Computed values

BaYCuTe3 (Cmcm, No. 63) / DD-r2SCANH with spin-orbit coupling / excess of the least direct gap over the band gap by DD-r2SCANH: 0.39 eV
Sc3As2 (Pnma), face: (0 1 3) / r²SCAN / surface energy of the lowest termination of (013): 0.99 J/m² / work function of the lowest termination of (013): 3.49 eV
Pr2InGe2 (P4/mbm) / r²SCAN / volume: 25 Å³/atom [expt.: volume 24.66 Å³/atom (diffraction)]
CrIn31P32 (Cmm2, No. 35) / r2SCAN+rVV10 / volume: 25 Å³/atom
monoclinic Y2MoO6, interstitial H (H_i) / derived from the study of a defect (r2SCAN, against HSE06's band edges), and from the study of self-trapping (r2SCAN, with the carrier's self-interaction removed) / cost of replacing a hole by a proton: -1.07 eV
MnFeGa (Pnma, No. 62) / r²SCAN / bulk modulus: 126 GPa
Na2MgPb (P6_3/mmc, No. 194) / optB86b-vdW / formation energy: -0.2 eV/atom
SrSeO4 (strontium selenate) (I4_1/a, No. 88) / r²SCAN / computed band gap: 4.6 eV